Computed values

| Formula | Symmetry | measured | Functional | Remark | Result |
|---|---|---|---|---|---|
| Ag8HgIn8GeTe7S7 | P1 | - | HSEsol | - | theoretical minimum direct band gap 1.26 eV; ρ_calc 5.82 g cm⁻³; energy above the lowest-energy combination of other phases 105 meV/atom |
| Cu2KNbS4 | Ama2 | - | HSE06 hybrid DFT | - | theoretical minimum direct band gap 2.81 eV; theoretical band gap in the presence of spin-orbit coupling 2.81 eV; ρ_calc 3.28 g cm⁻³; energy above the lowest-energy combination of other phases -1 meV/atom |
| Ba2Y2O5 | C2/m | - | HSE06 hybrid DFT | - | theoretical minimum direct band gap 4.52 eV; theoretical band gap in the presence of spin-orbit coupling 4.35 eV |
| BiCsK2O3 | P213 | - | HSE06 hybrid DFT | - | theoretical minimum direct band gap 4.59 eV; ρ_calc 4.77 g cm⁻³ |
| Ba2F2HgMgP2 | P-4m2 | - | HSE06 hybrid DFT | - | theoretical minimum direct band gap 1.67 eV |
| NdZnAsO | P63mc | NdZnAsO (P4/nmm): band gap 1.9 eV (optical) | HSE06 hybrid DFT | 4f levels left out | theoretical minimum direct band gap 1.80 eV; theoretical band gap in the presence of spin-orbit coupling 1.71 eV |
| BeBi2O9TaV | Cm | - | HSE06 hybrid DFT | - | theoretical minimum direct band gap 2.58 eV; theoretical band gap in the presence of spin-orbit coupling 2.44 eV |
| delafossite CuCoO2 | R-3m | - | HSE06 hybrid DFT | - | theoretical minimum direct band gap 3.25 eV |